{"formula": "trigonal Cd₂HgS₂Se", "sg": "P3m1", "xc": "PBE", "remark": "without LO-TO splitting", "maximum zone-center phonon frequency (no LO-TO splitting) [cm⁻¹]": 270}
{"formula": "trigonal Cd₄Zn₂S₃Se₃", "sg": "P3m1", "xc": "PBEsol", "remark": "without LO-TO splitting", "maximum zone-center phonon frequency (no LO-TO splitting) [cm⁻¹]": 302}
{"formula": "cubic MgCdIn₄S₈", "sg": "F-43m", "xc": "PET-OMAD-S (machine-learned potential)", "remark": "without LO-TO splitting", "maximum zone-center phonon frequency (no LO-TO splitting) [cm⁻¹]": 354}
{"formula": "wurtzite AlN", "sg": "P63mc", "xc": "MEAM (force field)", "remark": "without LO-TO splitting", "maximum zone-center phonon frequency (no LO-TO splitting) [cm⁻¹]": 803, "experimental value": "AlN (F-43m): highest zone-centre phonon = 646 cm⁻¹ (film, infrared spectroscopic ellipsometry)"}
{"formula": "B20 CoSi", "sg": "P213", "xc": "PBEsol", "remark": "without LO-TO splitting", "maximum zone-center phonon frequency (no LO-TO splitting) [cm⁻¹]": 441, "experimental value": "highest zone-centre phonon = 420 cm⁻¹ (single crystal, infrared reflectivity)"}
{"formula": "TaAs", "sg": "P-6m2", "case": "+1.5% biaxial strain in the (0001) plane", "xc": "optB88-vdW", "remark": "without LO-TO splitting", "maximum zone-center phonon frequency (no LO-TO splitting) [cm⁻¹]": 238, "experimental value": "TaAs (I41md): highest zone-centre phonon = 261 cm⁻¹ (at room temperature, by polarised Raman scattering, on a single crystal)"}
{"formula": "orthorhombic PbGe₇", "sg": "Amm2", "xc": "PBE", "remark": "without LO-TO splitting", "maximum zone-center phonon frequency (no LO-TO splitting) [cm⁻¹]": 258}
{"formula": "fluorite-type nickel disilicide", "xc": "LDA", "remark": "without LO-TO splitting", "maximum zone-center phonon frequency (no LO-TO splitting) [cm⁻¹]": 335}